Computed values

When Eu2H3F in P-3m1 is calculated with HSE06, the formation energy is -1.4 eV per atom.
We ran PBEsol on Bi₂O₂Te in I4/mmm and found that its formation energy is -0.9 eV per atom.
We ran revTPSS on HFeOSe in Pm (remark: doubtful: it includes the strain energy of another functional's geometry) and found that its formation energy is -0.5 eV per atom.
When PdNiZrSi₂ in I-4m2 is calculated with LDA, the formation energy is -0.9 eV per atom.
When ordered Sc₀.₅Ga₀.₅N in R-3m is calculated with PBEsol, the formation energy is -1.1 eV per atom.
We ran PBEsol on Na₂CsSbSe₄ in I-42m and found that its formation energy is -0.8 eV per atom.
We ran PBEsol on Co₁₃Cr₃ in Amm2 (remark: doubtful) and found that its formation energy is 0.1 eV per atom.
When GeBi₆Te₁₀ in R-3m is calculated with LDA (remark: doubtful: it includes the strain energy of another functional's geometry), the formation energy is -0.2 eV per atom. In experiments on it, the formation enthalpy is -312.8 kJ/mol (powder, 298 K, EMF of concentration cells).
When V2AlN in P63/mmc is calculated with HSE06, the formation energy is -0.9 eV per atom.
We ran HSE06 on IrCoTa₂Si₂ in P-4m2 and found that its formation energy is -0.7 eV per atom.
We ran r2SCAN+D3(BJ) on C12H12N2Te2 in P-1 (remark: doubtful: the cell isn't fully relaxed) and found that its formation energy is 0.0 eV per atom.
We ran r2SCAN on Pb₂H₄O₂SSe in Pc (remark: doubtful: it includes the strain energy of another functional's geometry) and found that its formation energy is -0.3 eV per atom.
When Ir₃SnO₈ in Immm is calculated with r2SCAN+rVV10, the formation energy is -1.2 eV per atom.
We ran HSE06 on YNi4Si6 in I-42m (remark: doubtful: it includes the strain energy of another functional's geometry) and found that its formation energy is -0.5 eV per atom.
When In₆AuAg₂Ni₃Pd₃ in R3 is calculated with r2SCAN+rVV10, the formation energy is -0.3 eV per atom.
When SnGe₃S₂Te₂ in R-3m is calculated with WC (remark: doubtful: it includes the strain energy of another functional's geometry), the formation energy is -0.3 eV per atom.
We ran r2SCAN on Mo₄Nb₂W in R3m and found that its formation energy is 0.3 eV per atom.
We ran HSE06 on Zn₂CaAs₂ in P4/nmm (remark: doubtful: it includes the strain energy of another functional's geometry) and found that its formation energy is -0.5 eV per atom.
When AgGaTeS in I212121 is calculated with MS2 (remark: doubtful: it includes the strain energy of another functional's geometry), the formation energy is -0.3 eV per atom.
We ran PET-MAD-S 1.6 (machine-learned potential) on Ti₃WTaC₅ in R3m and found that its formation energy is -0.8 eV per atom.
We ran MACE-MPA-0 (machine-learned potential) on Na2CdGeSe3Te in Cm and found that its formation energy is -0.6 eV per atom.
We ran SevenNet-l3i5 (machine-learned potential) on AgPbTeF in P4/nmm and found that its formation energy is -1.0 eV per atom.
When CaMgTl2Al in I-4m2 is calculated with MACE-MPA-0 (machine-learned potential), the formation energy is -0.1 eV per atom.
We ran r2SCAN-L on CsB₃S₅ in P1 (remark: doubtful: it includes the strain energy of another functional's geometry) and found that its formation energy is -0.8 eV per atom.